Simulation summary

At the DFT (LDA) level, monoclinic TaNb3N4 (space group Pm, no. 6) (remark: doubtful: it includes the strain energy of another functional's geometry) shows a formation energy from the elements of -1.09 eV atom⁻¹. According to SevenNet-l3i5 (machine-learned potential), trigonal Fe3Co10Ni (space group P3m1, no. 156) has a volume per atom of 10.4 Å³ per atom. According to HSE06@PBE, an isolated sheet of SnGe3Se4 (+0.8% biaxial strain in its plane) has a calculated energy band gap of 1.66 eV. At the DFT-PBEsol level, ferroselite (FeSe2) (remark: doubtful) shows a min. optical phonon freq. at Γ (imag. as negative) of 149.3 cm⁻¹. At the RPBE level, orthorhombic MnFeNi2 (space group Pmmm, no. 47) shows a calculated energy band gap of 0.00 eV. At the MACE-MPA-0+D3(BJ) (machine-learned potential) level, trigonal In2SSe2 (space group P3m1, no. 156) (at 1.5 GPa) shows a volume per atom of 23.3 Å³ per atom. According to DFT-PBE, orthorhombic PbTiO3 (space group Amm2, no. 38) (+1.5% biaxial strain in the (001) plane) has a volume per atom of 13.3 Å³ per atom. In the lab, unstrained PbTiO3 (P4mm) shows a volume of 12.62 Å³/atom (298 K, diffraction). At the vdW-DF-C09 level, L10 PtPd (-0.5% biaxial strain in the (001) plane) (remark: without LO-TO splitting) shows a highest optical phonon frequency at Γ of 214 cm⁻¹. According to PBE+D3(BJ), trigonal Hf3S3Te2Se (space group P31m, no. 157) (+1% uniaxial strain along [11-20]) has a strain-induced change in total energy of 0.631 meV atom⁻¹ and a longitudinal stress in uniaxial tension (+) or compression (−) of 0.961 GPa. According to DFT-PBEsol, Ga2NP (space group P3m1) (-1.5% biaxial strain in the (0001) plane) has a volume per atom of 15.1 Å³ per atom. According to DFT-PBEsol, trigonal NbW (space group P3m1, no. 156) has a formation energy from the elements of 0.36 eV atom⁻¹. According to mBJ, Li4Zr2SiGeO10 (space group P-4m2) (on the lattice of Li4Ti2SiGeO10) has a calculated lowest direct bandgap of 6.416 eV. According to DFT (LDA), orthorhombic SnGeSe2 (space group Pmn21, no. 31) (+1.6% biaxial strain in the (010) plane) has a calculated energy band gap of 0.54 eV. According to DFT-PBE, B1 PbS (+0.75% biaxial strain in the (001) plane) has a min. optical phonon freq. at Γ (imag. as negative) of 11.59 cm⁻¹. According to DFT-PBEsol, tetragonal Fe5Co3Ni2 (space group P4/mmm, no. 123) has a total magnetic moment per atom of 2.00 μ_B/atom. At the PET-OMAD-S (machine-learned potential) level, 8H-SiC (-1% biaxial strain in the (0001) plane) shows a strain-induced change in total energy of 3.747 meV atom⁻¹ and a mean in-plane stress σ_∥ (positive = tensile) of -5.901 GPa.